First-principles data

compound, symmetry, method, theoretical energy gap [eV], experiment
WIn₂N₄, "P4₁22, tetragonal", r2SCAN+rVV10, 0.6, -
As2TeO8, P21/c, DFT-HSE06, 3.4, -
TiV3Mn6Fe8Si6, P-3m1, DFT-r2SCAN, 0.0, -
MoW₃Hg₂Se₆S₂, "R3̄m, rhombohedral", DFT-HSE06, 0.6, -
MgPdCu2H4, I-42m, DFT-HSE06, 0.9, -
ZnS, "P4₂/mnm, tetragonal", DFT-HSE06, 3.4, "ZnS (F-43m): band gap 3.7 eV (295 K, optical transmission)"
Bi₂CaO₄, "R3̄m, rhombohedral", HSE06+D3, 3.2, -
TaSnS₂, "P6₃/mmc, hexagonal", DFT-r2SCAN, 0.0, "band gap 0 eV (a metal, no gap)"